Simulation summary

formula; space group; method; r2SCAN gap without SOC [eV]; experiment
orthorhombic NaTlCaCl4; Imma; r2SCAN; 4.71; -
orthorhombic Cs5(AsO4)F2; Amm2; r2SCAN; 4.00; -
tetragonal MgBeS2; P-4m2; r2SCAN; 3.73; -
CdC10N2H8I2; Cmmm; r2SCAN; 1.88; -
monoclinic BiHgO2Br; P21/m; r2SCAN; 2.01; -
CaBeF4; I41/amd; r2SCAN; 8.95; -
Tl2ZrW3O12; C2; r2SCAN; 3.39; -
rhombohedral CaCdSbI; R-3m; r2SCAN; 1.12; -
monoclinic C10H14O4Pd; P21/c; r2SCAN; 2.53; -
rhombohedral BaCd2(AsO4)2; R-3; r2SCAN; 2.68; -
C12H10FN3O; P21; r2SCAN; 2.22; -
orthorhombic LiAgSnCl4; Imma; r2SCAN; 3.28; -
trigonal Tl4As2O7; P-3m1; r2SCAN; 2.90; -
SiO2; Fd-3m; r2SCAN; 6.05; SiO2 (P3121): band gap 8.6 eV (XPS valence edge plus core-level electron energy loss onset)
In3GaP4; P-43m; r2SCAN; 1.22; In0.75Ga0.25P (P63mc): band gap 1.6 eV (nanostructure, 10 K, photoluminescence assigned to band-to-band emission)
triclinic C7H12Cl3NO4S; P-1; r2SCAN; 2.89; -